DFT results

Crystal & Space group & Case & experiment & Functional & Remark & Result \\
\hline
AlAuNi$_{2}$Sb$_{2}$ & R3m, no. 160 & (0001) in-plane biaxial strain of -3.6%, no out-of-plane cell relaxation & - & GGA-PBEsol & - & avg. NN distance r$_{NN}$ 2.480 Å; minimum first-shell coordination distance d$_{min}$ of Sb 2.433 Å; maximum first-shell Sb–neighbour separation r$_{max}$ 2.943 Å \\
Co$_{6}$Fe$_{11}$Dy$_{2}$C$_{3}$ & R$\bar{3}$m, no. 166 & - & - & GGA-PBE & - & volume per atom 11.9 Å³/atom \\
Co22CdB6 & Fm-3m & - & - & GGA-PBE & - & magnetic moment 0.94 μ_B/atom \\
NbSiC$_{2}$ & Pm, no. 6 & - & - & r²SCAN & - & minimum first-shell coordination distance d$_{min}$ of Nb 2.023 Å; maximum first-shell Nb–neighbour separation r$_{max}$ 2.428 Å \\
ZrCe$_{3}$O$_{8}$ & P4/mmm, no. 123 & - & - & GGA-PBEsol & - & E$_{f}$ -3.52 eV/atom \\
SnSi$_{3}$C$_{2}$Ge$_{2}$ & Cm, no. 8 & under uniaxial strain of +1% in the [001] direction & - & GGA-PBE & - & average DOS within approximately ±0.2 eV of the Fermi level 0.109 states/eV per atom \\
Zr$_{2}$HfO$_{6}$ & C2, no. 5 & under uniaxial strain of -1% in the [001] direction & - & PW91 & - & conduction-band effective mass 0.64 mₑ \\
Al2InN3 & Cmc21 & +1.5% biaxial strain in the (001) plane & - & MACE-MPA-0 (machine-learned potential) & without LO-TO splitting & highest phonon wavenumber at q = 0 (without LO–TO splitting) 680 cm^-1 \\
CdCu & Pm$\bar{3}$m, no. 221 & - & - & LDA & - & volume per atom 14.7 Å³/atom \\
RuTeSe & Pmn2$_{1}$, no. 31 & - & - & MACE-MPA-0 (machine-learned potential) & - & volume per atom 21.1 Å³/atom \\
HfWNb2Si4 & Pm & - & - & PET-OMat-S (machine-learned potential) & - & Voigt–Reuss–Hill shear modulus 90.92 GPa; Hill-averaged Young's modulus 234.0 GPa; Poisson's ratio from the Hill-averaged bulk and shear moduli 0.287; v$_{L}$ (polycrystal) 5.890 km s⁻¹; transverse elastic wave velocity in the polycrystal 3.219 km s⁻¹; Debye temperature from elastic constants 427.5 K \\
Ti$_{2}$ZrVN$_{4}$ & C2/m, no. 12 & - & - & GGA-PBEsol & - & E$_{f}$ -1.69 eV/atom \\
SnNiCuPd & F$\bar{4}$3m, no. 216 & - & - & PET-OMat-S (machine-learned potential) & - & volume per atom 14.8 Å³/atom \\
V$_{2}$Ti$_{3}$Ge$_{3}$ & P6$_{3}$/mcm, no. 193 & - & - & GGA-PBE & - & average DOS within approximately ±0.4 eV of the Fermi level 0.764 states/eV per atom \\
InSc2AlO6 & R3 & - & - & GGA-PBE & - & conduction-band effective mass 0.49 mₑ \\
BeO & F-43m & -0.8% biaxial strain in the (111) plane & - & GGA-PBE & - & elastic strain energy 1.678 meV atom⁻¹; mean in-plane stress σ$_{∥}$ (positive = tensile) -4.448 GPa \\
Ni$_{3}$Pt$_{3}$Fe$_{2}$ & P$\bar{4}$m2, no. 115 & -1% isotropic strain within the (001) plane & - & GGA-PBEsol & - & magnetic moment 1.16 μ_B/atom \\
AlInCu$_{2}$O$_{4}$ & P$\bar{3}$m1, no. 164 & (0001) in-plane biaxial strain of +1.6%, no out-of-plane cell relaxation & - & LDA & - & calculated band gap 0.66 eV \\
ordered Mg$_{0.5}$Zn$_{0.5}$Se & R3m, no. 160 & - & - & GGA-PBE & - & calculated smallest direct gap 1.561 eV \\
Ti$_{2}$SrSnO$_{6}$ & P4mm, no. 99 & - & - & r²SCAN & - & calculated smallest direct gap 2.502 eV \\
Al$_{2}$In$_{3}$BP$_{6}$ & Cm, no. 8 & - & - & SevenNet-0 (machine-learned potential) & - & bulk modulus K 73 GPa \\
Ga2SSeTe & - & 2D sheet, cell parameters taken from Sb2SSeTe & - & LDA & - & average DOS within approximately ±0.2 eV of the Fermi level 0.509 states/eV per atom \\
Zr$_{3}$HfC$_{3}$N & R3m, no. 160 & +0.8% isotropic strain within the (0001) plane & - & r²SCAN & - & unit-cell edge length a 3.327 Å; lattice constant c 32.14 Å; crystal density 8.118 g/cm3; avg. NN distance r$_{NN}$ 2.316 Å; minimum first-shell coordination distance d$_{min}$ of N 2.361 Å; maximum first-shell N–neighbour separation r$_{max}$ 2.365 Å \\
chalcopyrite GaCuSe$_{2}$ & I$\bar{4}$2d, no. 122 & - & volume = 21.76 Å³/atom (293 K, diffraction) & SevenNet-l3i5 (machine-learned potential) & - & volume per atom 22.6 Å³/atom \\
NiCoCaAs$_{2}$ & I$\bar{4}$m2, no. 119 & - & - & GGA-PBEsol & - & unit-cell edge length a 3.987 Å; lattice constant c 10.02 Å; crystal density 6.411 g/cm3; avg. NN distance r$_{NN}$ 2.478 Å \\
Ga3PAsSb & P3m1 & - & - & mBJ & - & calculated band gap 0.46 eV \\
PbZrMn$_{2}$O$_{6}$ & R3, no. 146 & - & - & GGA-PBE & - & magnetic moment 0.20 μ_B/atom \\
Zn$_{2}$CdSe$_{3}$ & P3m1, no. 156 & ordered P3m1 structure with 33% unlike-atom pairs & - & r²SCAN & - & unit-cell edge length a 4.097 Å; lattice constant c 20.39 Å; crystal density 5.381 g/cm3; avg. NN distance r$_{NN}$ 2.484 Å \\
ordered Cd$_{0.2}$Zn$_{0.8}$Se & I$\bar{4}$m2, no. 119 & - & - & GGA-PBE & - & unit-cell edge length a 4.112 Å; lattice constant c 29.29 Å; crystal density 5.157 g/cm3; avg. NN distance r$_{NN}$ 2.508 Å \\
ordered SnS$_{0.5}$Se$_{0.5}$ & R$\bar{3}$m, no. 166 & - & - & GGA-PBEsol & - & energy per atom referenced to the Pmm2 structure -10.35 meV atom⁻¹ \\
HfGeSi$_{4}$N$_{8}$ & Pm, no. 6 & - & - & r²SCAN & - & E$_{f}$ -1.07 eV/atom \\
Ge3N4 & P31c & -0.5% biaxial strain in the (0001) plane & - & LDA & - & volume per atom 12.1 Å³/atom \\